Within rev-vdW-DF2, Al3B3N4P2 (P3m1) is found to have a density of states N(E) averaged over approximately E_F ± 0.4 eV of 0.093 states/eV per atom. Within EAM (force field), Au7Ni2 (No. 162) is found to have a lowest q = 0 optical phonon frequency ν_opt (minus sign if imaginary) of 44.51 cm^-1. Within r2SCAN meta-GGA, Ba2BiPbS6 (No. 123) is found to have a density of states N(E) averaged over approximately E_F ± 0.2 eV of 0.459 states/eV per atom. F2PtS2 (No. 12) (external pressure of 4.5 GPa) was studied in r2SCAN-L, where its density of states N(E) averaged over approximately E_F ± 0.2 eV equals 0.426 states/eV per atom. NiO6PtSr3 (No. 167) was studied in r2SCAN meta-GGA, where its largest atomic spin magnetic moment equals 1.627 μ_B. NiPt (No. 38) was studied in r2SCAN meta-GGA, where its density of states N(E) averaged over approximately E_F ± 0.2 eV equals 1.186 states/eV per atom, its spin polarisation in the vicinity of the Fermi level equals -73.72 % and its largest atomic spin magnetic moment equals 0.939 μ_B. In the lab, Ni0.5Pt0.5 (alloy, Fm-3m) shows an ordered moment of 0.28 μB (for Ni, magnetic diffuse neutron scattering). wurtz-kesterite copper zinc silicon sulfide (-4.5% equibiaxial strain in (001)) was studied in MACE-MPA-0 (machine-learned potential), where its atomic volume equals 17.7 Å³ per atom. When unstrained Cu2ZnSiS4 (Pmn21) is measured, the volume is 18.26 Å³/atom (296 K, diffraction). Within GGA-PBEsol, CoNi2Si (No. 216) is found to have a lowest q = 0 optical phonon frequency ν_opt (minus sign if imaginary) of 198.0 cm^-1. Be2HgTe3 (No. 44) was studied in SG4 (remark: without LO-TO splitting), where its maximum zone-center phonon frequency (no LO-TO splitting) equals 469 cm^-1. Within MACE-MPA-0 (machine-learned potential), CsCoCl3 (P63/mmc) (+2.25% biaxial strain in the (0001) plane) is found to have an atomic volume of 29.5 Å³ per atom. Experiment gives unstrained CsCoCl3 (P63/mmc) a volume of 27.09 Å³/atom (diffraction). C3Si (No. 51) (+3% equibiaxial strain in (001)) was studied in SevenNet-l3i5 (machine-learned potential) (remark: doubtful: it relaxed to a cell whose proportions differ from the given one's by over 8%), where its strain-induced change in total energy equals 11.30 meV per atom and its mean in-plane normal stress in the tension-positive convention equals 7.514 GPa. Within DFT-LDA, Pt5PbGe (P4/mmm) is found to have an atomic volume of 16.4 Å³ per atom.